Computed values

Formula & Space group & Theory & Remark & Result & measured \\
\hline
tetragonal Co$_9$Fe$_3$Si$_4$ & #139 & r2SCAN & - & largest site-resolved magnetic moment 3.02 μB; magnetic polarization J 1.41 T; spin polarization ratio at the Fermi energy (absolute value) 98 %; energy by which FM order is favored over the best competing order 140 meV per magnetic atom & - \\
rhombohedral B$_6$N & #166 & r2SCAN & - & largest site-resolved magnetic moment 0.24 μB; magnetic polarization J 0.00 T; energy by which FM order is favored over the best competing order -30 meV per magnetic atom & - \\
orthorhombic BBeO$_4$Ti & #62 & r2SCAN & the magnetic order is undecided & largest site-resolved magnetic moment 0.70 μB; magnetic polarization J 0.20 T; energy by which FM order is favored over the best competing order 1 meV per magnetic atom & - \\
Ti7Ta & Amm2 & r2SCAN & the magnetic order is undecided & largest site-resolved magnetic moment 0.48 μB; magnetic polarization J 0.00 T; spin polarization ratio at the Fermi energy (absolute value) 0.00 %; energy by which FM order is favored over the best competing order -3.9 meV per magnetic atom & - \\
tetragonal Ag$_3$Mn & #139 & r2SCAN & - & largest site-resolved magnetic moment 4.36 μB; magnetic polarization J 0.00 T; spin polarization ratio at the Fermi energy (absolute value) 0.00 %; energy by which FM order is favored over the best competing order -45 meV per magnetic atom & - \\
triclinic Al$_3$BCa$_4$CrO$_{14}$Si & #1 & r2SCAN+U & the magnetic order is undecided & largest site-resolved magnetic moment 1.47 μB; magnetic polarization J 0.08 T; energy by which FM order is favored over the best competing order 0.0 meV per magnetic atom & - \\
tetragonal OV$_2$ & #136 & r2SCAN & - & largest site-resolved magnetic moment 1.18 μB; magnetic polarization J 0.00 T; spin polarization ratio at the Fermi energy (absolute value) 0.00 %; energy by which FM order is favored over the best competing order -50 meV per magnetic atom & - \\
trigonal AsCrO$_6$Th & #163 & r2SCAN+U & - & largest site-resolved magnetic moment 2.41 μB; magnetic polarization J 0.00 T; energy by which FM order is favored over the best competing order -5 meV per magnetic atom & - \\
W2O3 & R-3c & r2SCAN+U & - & largest site-resolved magnetic moment 1.28 μB; magnetic polarization J 0.00 T & - \\
hexagonal GeTc$_3$ & #194 & r2SCAN & the magnetic order is undecided & largest site-resolved magnetic moment 0.45 μB; magnetic polarization J 0.00 T; spin polarization ratio at the Fermi energy (absolute value) 0.00 %; energy by which FM order is favored over the best competing order -3 meV per magnetic atom & - \\
orthorhombic O$_8$Ru$_3$ & #51 & r2SCAN & - & largest site-resolved magnetic moment 0.70 μB; magnetic polarization J 0.00 T; spin polarization ratio at the Fermi energy (absolute value) 0.00 %; energy by which FM order is favored over the best competing order -21 meV per magnetic atom & - \\
monoclinic BiFeO$_3$ & #9 & r2SCAN+U & - & largest site-resolved magnetic moment 3.77 μB; magnetic polarization J 0.00 T; energy by which FM order is favored over the best competing order -155 meV per magnetic atom & BiFeO3 (rhombohedral R3c): saturation magnetisation 0.0149 T (film, 298 K, weak ferromagnetism, maximum field 30 kOe, substrate contribution subtracted, magnetic hysteresis loop); BiFeO3 (rhombohedrally distorted perovskite, R3c): ordered moment 4.11 μB (single crystal, for Fe) \\
hexagonal N$_4$NiSc$_5$ & #194 & r2SCAN & the magnetic order is undecided & largest site-resolved magnetic moment 0.26 μB; magnetic polarization J 0.07 T; spin polarization ratio at the Fermi energy (absolute value) 16 %; energy by which FM order is favored over the best competing order 1 meV per magnetic atom & - \\
hexagonal LiSe$_2$V & #194 & r2SCAN & - & largest site-resolved magnetic moment 1.62 μB; magnetic polarization J 0.00 T; energy by which FM order is favored over the best competing order -185 meV per magnetic atom & - \\
triclinic BaCuO$_4$ & #2 & r2SCAN+U & - & largest site-resolved magnetic moment 0.33 μB; magnetic polarization J 0.00 T & - \\
Gd7ScMo6O30 & R-3 & r2SCAN+U & the magnetic order is undecided & largest site-resolved magnetic moment 6.93 μB; magnetic polarization J 1.06 T; energy by which FM order is favored over the best competing order 0.0 meV per magnetic atom & - \\